First-principles data

When NiB (space group Pnma) is calculated with DFT (r2SCAN), the vibrational free energy (50 K) is 71 meV/atom, the vibrational free energy (100 K) is 70 meV/atom, the vibrational free energy (200 K) is 62 meV/atom, the vibrational free energy (298 K) is 48 meV/atom, the vibrational free energy (600 K) is -32 meV/atom and the vibrational free energy (1000 K) is -193 meV/atom. We ran r2SCAN + spin-orbit coupling on p-type carriers in PuBr3-type DyCl3 and found that its highest power factor over relaxation time (300 K) is 8.3 ×10¹⁰ W/(m K² s), its highest power factor over relaxation time (600 K) is 20 ×10¹⁰ W/(m K² s) and its highest power factor over relaxation time (900 K) is 32 ×10¹⁰ W/(m K² s). When ZnSc2GeO6 (space group R3, rhombohedral) is calculated with DFT (r2SCAN) (remark: signs depend on the cell's orientation), the piezoelectric strain coefficient (d11) is -2.0 pC/N, the piezoelectric strain coefficient (d14) is 3.8 pC/N, the piezoelectric strain coefficient (d15) is -8.9 pC/N, the piezoelectric strain coefficient (d22) is -1.8 pC/N, the piezoelectric strain coefficient (d31) is -2.0 pC/N and the piezoelectric strain coefficient (d33) is -12.9 pC/N. When YOF (space group Fddd, orthorhombic) is calculated with DFT (r2SCAN), the volume is 14.4 Å³ per atom. Experimentally, YOF (R-3m) has a volume of 13.10 Å³/atom (diffraction).